Simulation summary

When Ni6Cu2AgIn3 in P-6m2 is calculated with PBEsol, the formation energy is 0.10 eV per atom.
When fcc nickel is calculated with PBEsol, the density of states within about 0.4 eV of the Fermi level is 1.490 states/eV per atom, the spin polarisation near the Fermi level is -67.42 % and the largest spin moment on one atom is 0.688 μB. As measured, it has an ordered moment of 0.6 μB (for Ni, reduced to saturation at 0 K).
We ran PBE on a nanosheet of platinum diselenide and found that its lattice constant a is 3.747 Å and its height between the outermost atoms is 2.617 Å.
We ran PBE on a N dopant on an O site (site 2 of 3) in thortveitite-type cadmium pyroarsenate (substitution level 1/21) and found that its net spin moment of the cell is 1 μB and its largest spin moment on one atom is 0.489 μB.
We ran r²SCAN on rhombohedral MoW2N3 in R32 and found that its lattice constant a is 4.953 Å and its lattice constant c is 8.600 Å.
When a (11-20)-oriented hexagonal HfMoN2 surface in P-6m2 (4.4-Å-thick slab) is calculated with SevenNet-l3i5 (machine-learned potential), the surface energy is 1.85 J/m².
When a Nb dopant on a Mo site in a sheet of WMoO4 (substitution level 1/6) is calculated with PBEsol, the calculated widest gap near the Fermi level is 0.894 eV and the calculated gap between filled and empty levels is 0.000 eV.
When a (11-20)-oriented trigonal BeZn2S3 surface in P3m1 (7.3-Å-thick slab) is calculated with r²SCAN, the surface energy is 0.49 J/m².
When rhombohedral HfSiC2 in R3m is calculated with PBE, the volume is 13.3 Å³ per atom.
We ran PBE on a neutral Ge-on-Sn antisite (site 2 of 2) in trigonal SnGe2 in P3m1 (Ge-rich environment, 24 atoms per supercell) and found that its formation energy is 0.13 eV.
When a neutral vacant Zr site in cubic Cd2ZrO4 in Fd-3m (28-site supercell) is calculated with PBEsol, the net spin moment of the cell is 4 μB and the largest spin moment on one atom is 0.468 μB.
We ran r²SCAN on a Ga dopant on a Ge site in trigonal GeSi2 in P-3m1 (+1% (0001) biaxial strain ({111} of the parent cubic lattice), 1 out of 8 replaced) (remark: doubtful: it includes the strain energy of another functional's geometry) and found that its substitution energy is 0.49 eV.
When a (10-10)-oriented trigonal Hf2ZrC3 surface in P-3m1 (8.5-Å-thick slab) is calculated with PBEsol, the mean distance to the nearest neighbour is 2.183 Å, the distance between the film's outermost nuclei is 7.138 Å and the shortest distance between two atoms is 2.116 Å.
We ran PET-OMat-S (machine-learned potential) on the (11-20) surface of CdHgSe2 in P3m1 (6.5 Å film) and found that its surface energy is 0.18 J/m².
We ran PBE+D3(BJ) on Li4AgAuF10 in Amm2 (remark: doubtful: it relaxed to a cell whose proportions differ from the given one's by over 8%) and found that its formation energy is -2.10 eV per atom.
We ran LDA on the (110) surface of IrNi2Au in Pmmm (4.3 Å film) and found that its net magnetic moment is 0.45 μB per atom.
When a (11-20)-oriented surface of millerite (nickel(II) sulfide) in R3m (14.1-Å-thick slab) is calculated with PBEsol, the surface energy is 0.81 J/m².
When a (001) film of FeB (about 7 Å thick, with Ga for the outermost B) is calculated with LDA, the net magnetic moment is 0.55 μB per atom.
When a (100)-oriented tetragonal Tl2AlInSe4 surface in I-42m (12.0-Å-thick slab) is calculated with PBEsol, the electron affinity is 4.92 eV.
When a (110)-oriented zincblende zinc selenide surface in F-43m (9.8-Å-thick slab) is calculated with HSE06, the ionization potential is 6.23 eV. Measurements on the (110) surface of ZnSe (F-43m) find an ionisation energy of 6.82 eV ((110) face, photothreshold).
When a neutral vacant Si site in L21 MnNi2Si (vs. pure elements, 32 atoms/cell) is calculated with PET-OMat-S (machine-learned potential), the formation energy is 2.57 eV.
When Si substituting for Al in wurtzite AlAs in P63mc (4.17% Si) is calculated with HSE06, the calculated widest gap near the Fermi level is 1.631 eV, the calculated gap between filled and empty levels is 0.055 eV, the net spin moment of the cell is 1 μB and the largest spin moment on one atom is 0.105 μB. Measurements on undoped AlAs (phase not stated) find a band gap of 2.24 eV (4 K).
When a (100)-oriented film of silica (thickness ≈ 8 Å, Se substituted for the outermost O) is calculated with HSEsol (remark: doubtful: this k-mesh is coarse for a metal), the work function is 4.08 eV.
We ran PBE on a nanosheet of AlIn2GaSe4 (remark: doubtful) and found that its ionization potential is 5.98 eV.
When a Nb dopant on a Hf site in triclinic HfTiSi4 in P-1 (substitution level 1/6) is calculated with SevenNet-l3i5 (machine-learned potential), the substitution energy is 0.13 eV.
When trigonal MgCd2O3 in P-3m1 is calculated with LDA, the calculated smallest direct gap is 0.467 eV.
When hexagonal niobium diselenide in P6_3/mmc is calculated with PBE+D3(BJ), the lattice constant a is 3.422 Å, the lattice constant c is 24.25 Å, the density is 6.775 g/cm³, the mean distance to the nearest neighbour is 2.594 Å and the mean spacing of the layers is 6.061 Å. When it is measured, a = 3.44, c = 25.24 Å (4H, phase reported at Nb excess x 0.05-0.17). When NbSe2 (hexagonal, P63/mmc) is measured, the density is 6.3 g/cm³ (298 K).
We ran r²SCAN on a (11-20)-oriented trigonal CdMgTe2 surface in P3m1 (4.6-Å-thick slab) and found that its ionization potential is 6.07 eV.
We ran PBEsol on a neutral Al-on-Li antisite (5-fold site) in orthorhombic Li4AlTaO6 in Amm2 (vs. pure elements, 36 atoms/cell) (remark: doubtful) and found that its formation energy is 1.55 eV.
When monoclinic Co5NiCu2 in P2/m is calculated with PBEsol, the density is 9.400 g/cm³, the mean distance to the nearest neighbour is 2.435 Å, the lattice constant a is 4.258 Å, the lattice constant b is 2.453 Å, the lattice constant c is 8.246 Å and the β of the conventional cell is 99.88 °.
We ran PET-OMat-S+D3(BJ) (machine-learned potential) on orthorhombic Ga2In6SbAs7 in Amm2 and found that its shear modulus (Hill average) is 26.17 GPa, its Young's modulus (Hill average) is 67.62 GPa, its highest zone-centre vibration of the computed cell is 235.8 cm⁻¹ and its energy of mixing from GaIn3As4 and GaIn3Sb4 in the Pmm2 structure is 3.203 meV/atom.
When a (001) film of AlN (about 8 Å thick, with Ga for the outermost Al) is calculated with rSCAN, the ionization potential is 4.43 eV.